Computed values

crystal; symmetry; case; theory; remark; result; expt.
titanium disulfide; No. 164; -; LDA; -; volume 17.4 Å³/atom; volume = 19.14 Å³/atom (diffraction)
InAl5N6; No. 8; B at the Al position (BAl) (site 4 of 5), 1/10 substitution; PBEsol; -; substitution energy 2.84 eV; -
TiMoS4; No. 187; Fe at the Mo position (FeMo), 1/4 substitution; rev-vdW-DF2; -; substitution energy 2.71 eV; -
titanium dioxide; No. 180; neutral native O interstitial (O_i), 27-atom simulation cell, O-rich chemical potentials; MACE-MPA-0 (machine-learned potential); -; formation energy 0.89 eV; -
ordered Hf0.5Zr0.5S2; No. 119; (100) surface, 10.1 Å thick; SCAN; doubtful: it includes the strain energy of another functional's geometry; surface energy 0.34 J/m2; -
beta-HgS; F-43m; -; PET-OMAD-S (machine-learned potential); -; bulk modulus 58 GPa; HgS (P3221): bulk modulus = 19.4 GPa (powder, high-pressure X-ray diffraction to 20 GPa)
InGa3Se2S2; P3m1; Zn substituting for In, 1 in 4; PBE+D3(BJ); -; "lattice constant a 3.759 Å; lattice constant c 15.59 Å; mean distance from the doped site to its 4 nearest neighbours 2.370 Å; change in volume per atom -2.258 %"; -
orthorhombic sodium tetrafluoroborate; -; (001) surface, 3.5 Å thick; r2SCAN; -; "mean distance to the nearest neighbour 1.562 Å; distance between the film's outermost nuclei 2.276 Å; shortest distance between two atoms 1.395 Å"; -